DFT results

When SrNi5Sb3 in Cmcm (compare: mixture) is calculated with DFT (PBEsol), the volume V from the PBE functional revised for solids (PBEsol) is 17.42 Å³ per atom and the E_form at the PBEsol level is -0.379 eV per atom.

When La2CuFeO6 in R-3 is calculated with r2SCAN meta-GGA, the calculated density is 6.99 g/cm^3, the formation energy ΔE_cp relative to the most competing phases is -24 meV atom⁻¹ and the E_coh is 5.90 eV per atom.

We ran r2SCAN+rVV10 on CsTh2Te6 in Amm2 and found that its G is 18 GPa and its Young's modulus (Y) is 45 GPa.

We ran r2SCAN meta-GGA on Sc3Ni2Si in Cmcm and found that its V/N is 17.0 Å³ per atom.

In the lab, GdH3 (hexagonal (hcp metal sublattice)) shows a bulk modulus of 80 GPa (pressure derivative fixed at 4, equation of state fit). When GdH3 in P63/mmc is calculated with r2SCAN meta-GGA, the B_0 is 84 GPa.

When Ni3SeO8 in R-3m is calculated with r2SCAN+rVV10, the formation energy from the elements is -0.83 eV per atom.

We ran r2SCAN meta-GGA on YCo4Cu in P-3m1 and found that its largest atomic magnetic moment is 1.83 μB, its magnetisation μ_0M is 0.86 T, its absolute spin polarisation at the Fermi level is 66 % and its magnetic energy difference ΔE = E_other − E_FM (lowest-energy other order) is 5 meV per magnetic atom.

When Bi6Cd3Te2Cl8 in C2/m is calculated with r2SCAN+rVV10, the formation energy from the elements is -0.86 eV per atom.

We ran r2SCAN+U on Na2Ni3RuO8 in P-1 and found that its formation energy from the elements is -1.26 eV per atom.

When Ti2O2F in C2/c is calculated with r2SCAN+U, the current spin polarization P (maximized over direction) is 0.0 %, the largest altermagnetic splitting between spin-up and spin-down bands is 0.00 eV, the mean altermagnetic spin-splitting energy ⟨ΔE⟩ is 0.000 eV and the energy of the lowest non-altermagnetic order relative to the lowest altermagnetic order is -50.9 meV per magnetic atom.

When LiAgB2S4 in F222 is calculated with r2SCAN meta-GGA, the calculated density is 2.40 g/cm^3, the formation energy ΔE_cp relative to the most competing phases is 91 meV atom⁻¹ and the E_coh is 4.13 eV per atom.

We ran r2SCAN meta-GGA on Hf2GeO6 in C2/c and found that its calculated density is 9.12 g/cm^3, its formation energy ΔE_cp relative to the most competing phases is 11 meV atom⁻¹ and its E_coh is 6.88 eV per atom.

Experiment gives OsSi (P213) a density of 13.71 g/cm³ (FeSi type). When FeSi-type osmium monosilicide in P213 is calculated with r2SCAN meta-GGA, the calculated density is 13.46 g/cm^3, the formation energy ΔE_cp relative to the most competing phases is -2 meV atom⁻¹ and the E_coh is 6.77 eV per atom.

In the lab, Hf3N4 (I-43d) shows a volume of 10.75 Å³/atom (diffraction). We ran r2SCAN meta-GGA on Hf3N4 in Fd-3m and found that its V/N is 13.2 Å³ per atom.

We ran r2SCAN meta-GGA on Y2Ir5P2 in R-3m and found that its G is 98 GPa and its Young's modulus (Y) is 256 GPa.

When Na2Sr(SO4)2 in R-3m is calculated with r2SCAN meta-GGA, the formation energy from the elements is -2.16 eV per atom.

When Mg2GeSe4 in I-4 is calculated with HSEsol, the V/N is 25.5 Å³ per atom.

When HgReCl6 in P312 (transition: Néel) is calculated with r2SCAN linear response, the Curie-Weiss temperature from linear response is -231 K.

We ran r2SCAN+U on NiF4 in I4/mmm and found that its formation energy from the elements is -1.33 eV per atom.

When Rb2Pb3O7 in C2 is calculated with r2SCAN+rVV10, the magnetic moment is 0.00 μ_B/atom.

We ran DFT (PBE) on Cu2B3S2 in I4/m and found that its V/N is 16.0 Å³ per atom.

We ran r2SCAN meta-GGA on SrMnRuGe2 in P4/nmm and found that its largest atomic magnetic moment is 3.81 μB, its magnetisation μ_0M is 0.00 T, its absolute spin polarisation at the Fermi level is 0.0 % and its magnetic energy difference ΔE = E_other − E_FM (lowest-energy other order) is -140 meV per magnetic atom.

We ran r2SCAN meta-GGA on InAlSi2O6 in Cc and found that its calculated bandgap energy is 3.77 eV.

We ran r2SCAN meta-GGA on NaBe2H5 in P321 and found that its magnetic moment is 0.00 μ_B/atom.

When CoWCl5 in Cmme is calculated with r2SCAN+U+rVV10, the V/N is 26.0 Å³ per atom.

We ran r2SCAN meta-GGA on ZrNi4Sb in F-43m and found that its V/N is 13.6 Å³ per atom.

We ran r2SCAN meta-GGA on P2TeO7 in P1 and found that its V/N is 13.3 Å³ per atom.

When GdAlF6 in R-3 is calculated with r2SCAN+rVV10, the calculated bandgap energy is 6.31 eV.

We ran r2SCAN meta-GGA on LaAgAl2 in Cmcm and found that its magnetic moment is 0.00 μ_B/atom.

When Rb4O15 in P1 is calculated with r2SCAN meta-GGA, the formation energy from the elements is -0.47 eV per atom.

When PbBiF6 in Fm-3m is calculated with r2SCAN meta-GGA, the calculated density is 4.85 g/cm^3, the formation energy ΔE_cp relative to the most competing phases is 127 meV atom⁻¹, the E_coh is 3.63 eV per atom and the D(E_F) is 0.17 per eV per atom.

We ran HSEsol on Rb2Zn3TeS3 in P21/c and found that its calculated bandgap energy is 3.36 eV.